delafossite CuInO2 (11-20) [#166] (5.0 Å thick) was studied in r2SCANh, where its E_vac − E_VBM equals 4.97 eV.

A two-dimensional crystal of tungsten molybdenum telluride (WMoTe4) was studied in optB88-vdW, where its ΔEf equals -0.06 eV atom⁻¹.

Within DFT-LDA, a neutral N vacancy in willemite-II Si3N4 [I-43d] (28-atom cell) is found to have a total spin moment per cell of 1 μ_B and a largest single-site spin moment (m_max) of 0.198 μ_B.

Within DFT (PBEsol), a two-dimensional crystal of Zr4N4Cl3Br (remark: doubtful) is found to have an E_vac − E_VBM of 6.50 eV.

Within DFT-LDA, monoclinic Al6NP2As3 [#8] is found to have a volume per atom of 19.0 Å3/atom.

monoclinic AlPO4 (001) [#4] (13.5 Å thick) was studied in DFT (PBE), where its surface formation energy equals 0.87 J/m².

The (001) surface of rock-salt NaBr [Fm-3m] (15.1 Å film) was studied in LDA+SOC, where its E_vac − E_CBM equals 2.74 eV. Experimentally, NaBr (Fm-3m) has an electron affinity of 0.4 eV (experimental parameter quoted from the review by Poole et al.).

Within PBE+D3(BJ), monoclinic MgGeO3 [#8] is found to have a theoretical largest eigenvalue gap in the neighborhood of the Fermi level of 0.358 eV and a theoretical E_LUMO − E_HOMO of 0.358 eV. When MgGeO3 (Pbca) is measured, the optical gap is 5.68 eV (polycrystal, 295 K, diffuse reflectance).